Computed values

Rb2HfO3 (Cmcm) by HSE06 => theoretical Eg 5.2 eV
Cr3GeN (P-421m) by PBEsol => mean atomic volume 11 Å3/atom; vs measured: volume 11.59 Å³/atom (diffraction)
CuZn2GaS4 (Pmn21) by r²SCAN => mass density 4.26 g/cm^3, E_compound − E_competing phases 7 meV atom⁻¹, E_coh 3.53 eV atom⁻¹
MgBr2 (Ibam), no spin by r2SCAN+rVV10 => formation energy -1.6 eV atom⁻¹; vs measured: MgBr2 (CdI2 type, P-3m1): formation enthalpy -123.7 kcal/mol (298 K)
KAlS2 (C2), no spin by PBE => formation energy -1.2 eV atom⁻¹
CsBaBr3 (Cmcm) by r²SCAN => r2SCAN electronic dielectric constant 2.79
N2S4O4 (P1) by PBE+D3 => net magnetization 0.0 μ_B/atom
KMn2AsTe (I4mm) by r2SCAN+rVV10 => mass density 4.51 g/cm^3, E_compound − E_competing phases -7 meV atom⁻¹, E_coh 3.43 eV atom⁻¹
CrRh3 (P63/mmc) by r²SCAN => mean atomic volume 14 Å3/atom
SrZrF6 (P21/m) by r²SCAN => formation energy -4.2 eV atom⁻¹
MoTeSe (P3m1) by r2SCAN+rVV10 => mean atomic volume 23 Å3/atom
MnCrSe2Br (Pnma) by r2SCAN+rVV10 => theoretical minimum direct band gap 0.86 eV